* AgCu5Sn6 (#164): r2SCAN meta-GGA formation energy 0.0 eV per atom
* GeCSi6 (#8): BLYP (remark: doubtful: it includes the strain energy of another functional's geometry) formation energy 0.2 eV per atom
* LaGeAlTiO6 (F-43m): MACE-MPA-0 (machine-learned potential) formation energy -2.8 eV per atom
* MoTaSe4 (P-6m2): r2SCAN meta-GGA (remark: doubtful: it includes the strain energy of another functional's geometry) formation energy -0.8 eV per atom
* ordered Cd0.5Zn0.5Se (#156): DFT-LDA (remark: doubtful: it includes the strain energy of another functional's geometry) formation energy -0.6 eV per atom
* Cs4HFBr2 (Cmmm): SevenNet-0 (machine-learned potential) formation energy -1.6 eV per atom
* TaCrC2 (R-3m): DFT (PBEsol) formation energy -0.3 eV per atom
* Tl2FeO2 (#72): PBE+U formation energy -1.0 eV per atom
* In3Bi (#225): DFT (PBEsol) formation energy 0.0 eV per atom
* BaCd2Sb2 (P-3m1): r2SCAN meta-GGA (remark: doubtful: it includes the strain energy of another functional's geometry) formation energy -0.7 eV per atom
* Mn3NiN (#123): DFT (PBEsol) formation energy -0.1 eV per atom
* In2CoF4 (#139): DFT (PBEsol) formation energy -1.5 eV per atom
* TiRu (#166): DFT (PBEsol) formation energy -0.3 eV per atom [observed: TiRu (Pm-3m): formation enthalpy = -154 kJ/mol (calorimetry)]
* bixbyite Y2O3: MACE-MPA-0 (machine-learned potential) formation energy -3.7 eV per atom [observed: formation enthalpy = -1905 kJ/mol (C-type)]
* HfSnO4 (#88): rSCAN (remark: doubtful: it includes the strain energy of another functional's geometry) formation energy -2.8 eV per atom
* Pt2HgS3 (#164): MACE-MPA-0 (machine-learned potential) formation energy -0.3 eV per atom
* RuRh4Al5 (#83): PET-OMat-S (machine-learned potential) formation energy -1.0 eV per atom
* TiNb5CN5 (#99): PET-OMat-S (machine-learned potential) formation energy -1.0 eV per atom
* SnSi2 (#44): SevenNet-l3i5 (machine-learned potential) formation energy 0.2 eV per atom
* CuFe (#187): DFT (PBE) (remark: doubtful: it includes the strain energy of another functional's geometry) formation energy 0.2 eV per atom [observed: CuFe (alloy, Fm-3m): formation enthalpy = 25.99 kJ/mol (DSC heat of decomposition into Fe and Cu)]
* LiNiSi2 (Cmcm): MACE-MPA-0 (machine-learned potential) (remark: doubtful: it relaxed to a cell whose proportions differ from the given one's by over 8%) formation energy -0.3 eV per atom
* Pb3HgSe4 (#6): DFT (PBEsol) formation energy -0.3 eV per atom
* TiTaC2 (Imma): RPBE (remark: doubtful: it includes the strain energy of another functional's geometry) formation energy -0.8 eV per atom
* ZrCoH3 (#63): SevenNet-l3i5 (machine-learned potential) formation energy -0.4 eV per atom